When CdHgSbCl (P3m1) is calculated with SCAN, the density of states within about 0.2 eV of the Fermi energy is 0.217 states/eV per atom and the mean carrier speed at the Fermi energy is 3.772 10⁵ m/s.

We ran rSCAN on GdPt4In (F-43m) and found that its magnetization M is 1.18 μB per atom.

We ran r²SCAN on Na2NBr (P-6m2) and found that its average volume per atom is 20.4 Å3/atom.

When FeSeS (Pmn21) (+2.4% biaxial strain in the (100) plane) is calculated with PBE, the average volume per atom is 15.8 Å3/atom.

When a sheet of MoS2 (+1% uniaxial strain in its plane, at right angles to a shortest lattice vector) is calculated with REBO (force field) (remark: without LO-TO splitting), the highest optical phonon frequency at Γ is 502 cm^-1.

When RuCoH3 (Cmcm) is calculated with MACE-MPA-0 (machine-learned potential) (remark: without LO-TO splitting), the highest optical phonon frequency at Γ is 1358 cm^-1.

When Ti5Ga4 (P63/mcm) is calculated with optB88-vdW, the density of states within about 0.4 eV of the Fermi energy is 1.091 states/eV per atom.

We ran r²SCAN on TiGe (P63/mmc) and found that its average volume per atom is 21.4 Å3/atom.

When hexagonal Na3Sb (-0.75% biaxial strain in the (0001) plane) is calculated with r²SCAN, the softest optical mode frequency at q = 0 (negative if unstable) is 47.86 cm^-1.

When L12 TaIr3 (Pm-3m) is calculated with PET-MAD-S 1.6 (machine-learned potential), the bulk modulus K is 273 GPa.

When Sr2YInSe5 (Cmc21) is calculated with LDA, the m_e* is 0.19 m_0.

When Ga4AsSb3 (Amm2) (-1% uniaxial strain along [010]) is calculated with PBE+D4, the calculated band gap E_g is 0.00 eV. Experimentally, unstrained GaAs0.25Sb0.75 (alloy, F-43m) has a band gap of 0.68 eV (polycrystal, 300 K, optical).

We ran PBE on Ta2MoOs (Fm-3m) and found that its average volume per atom is 16.4 Å3/atom.

We ran PBEsol on LaYB6C6 (R3m) (-1% biaxial strain in the (0001) plane) and found that its lattice parameter a is 6.072 angstrom, its unit-cell parameter c is 12.60 angstrom, its density is 4.518 g/cc, its average nearest-neighbour interatomic distance is 1.662 angstrom, its shortest C–neighbor distance in the first coordination shell is 1.516 angstrom and its maximum first-shell C–neighbour separation r_max is 1.605 angstrom.

We ran PBE on V4GaS8 (F-43m) and found that its average volume per atom is 17.7 Å3/atom. Experimentally, V4GaS8 (F-43m) has a volume of 17.34 Å³/atom (diffraction).

When LiLaSn2O6 (I-42m) is calculated with PBEsol, the average volume per atom is 12.6 Å3/atom.

We ran LDA on ordered In0.5Ga0.5Se0.75Te0.25 (P3m1) (+1.5% biaxial strain in the (0001) plane) (remark: doubtful: the gap is so narrow that the bands may be crossed or inverted) and found that its calculated band gap E_g is 0.07 eV.

When CdZrO3 (R3c) is calculated with r²SCAN, the bulk modulus K is 178 GPa.

When In3AlGa2As6 (P31m) is calculated with r²SCAN, the bulk modulus K is 64 GPa.

When ordered W0.5Mo0.5SSe (P3m1) (-0.75% biaxial strain in the (0001) plane) is calculated with GFN1-xTB (tight binding), the hole effective mass m_h* harmonically averaged over directions is 0.727 m_0, the ΔE vs. the undeformed cell is 1.239 meV per atom and the mean in-plane stress σ_∥ (positive = tensile) is -1.460 GPa.

We ran PBEsol on ordered Sn0.25Ge0.25Si0.5O2 (P3m1) (remark: doubtful) and found that its hole effective mass m_h* harmonically averaged over directions is 2.384 m_0.

When Na2GeO3 (Cmc21) (-3% biaxial strain in the (001) plane) is calculated with r²SCAN, the lattice parameter a is 10.53 angstrom, the cell length b is 6.022 angstrom, the unit-cell parameter c is 5.029 angstrom, the density is 3.471 g/cc, the average nearest-neighbour interatomic distance is 1.894 angstrom and the shortest Ge–neighbor distance in the first coordination shell is 1.713 angstrom. In experiments on Na2GeO3 (Cmc21), a = 10.85, b = 6.21, c = 4.91 Å (diffraction, on the paper's own axes). In experiments on unstrained Na2GeO3 (orthorhombic, Cmc21), the density is 3.31 g/cm³.

We ran MACE-MPA-0 (machine-learned potential) on wurtzite AlP (P63mc) and found that its elastic modulus C44 is 36.48 GPa.

We ran PBEsol on a sheet of WSeTe and found that its lattice parameter a is 3.392 angstrom, its cell length b is 5.859 angstrom, its average nearest-neighbour interatomic distance is 2.587 angstrom, its height difference Δz between the highest and lowest atoms is 3.678 angstrom, its shortest Se–neighbor distance in the first coordination shell is 2.521 angstrom and its maximum first-shell Se–neighbour separation r_max is 2.538 angstrom.

When SnPbSi4Ge6 (Pm) (-4.5% biaxial strain in the (010) plane) is calculated with r²SCAN, the density of states within about 0.4 eV of the Fermi energy is 0.054 states/eV per atom, the ΔE vs. the undeformed cell is 52.36 meV per atom and the mean in-plane stress σ_∥ (positive = tensile) is -7.595 GPa.

We ran PBE on Hf3Nb2C5 (R-3m) (remark: doubtful: it includes the strain energy of another functional's geometry) and found that its E_f is -0.90 eV/atom.

We ran PET-MAD-S 1.6 (machine-learned potential) on orthorhombic PtSi (at 12 GPa) and found that its softest optical mode frequency at q = 0 (negative if unstable) is 23.68 cm^-1.

When Ti2NbN3 (P-3m1) is calculated with SevenNet-0 (machine-learned potential), the elastic modulus C44 is 163.7 GPa, the isotropic Poisson ratio (VRH) is 0.330, the longitudinal wave speed c_L in a polycrystal is 7.953 km/s, the transverse wave speed c_T in a polycrystalline solid is 4.009 km/s and the θ_D^el is 618.4 K.

When PdCu7In4 (P-3m1) is calculated with PBEsol, the density of states within about 0.4 eV of the Fermi energy is 0.232 states/eV per atom.

When Ba2TiSnO6 (P4/mmm) is calculated with PET-MAD-S 1.6 (machine-learned potential), the average volume per atom is 13.5 Å3/atom.

When AlBN2 (Pmm2) is calculated with rSCAN, the hole effective mass m_h* harmonically averaged over directions is 1.671 m_0.

We ran rVV10 on PbGe4STe4 (R3m) and found that its m_e* is 0.23 m_0.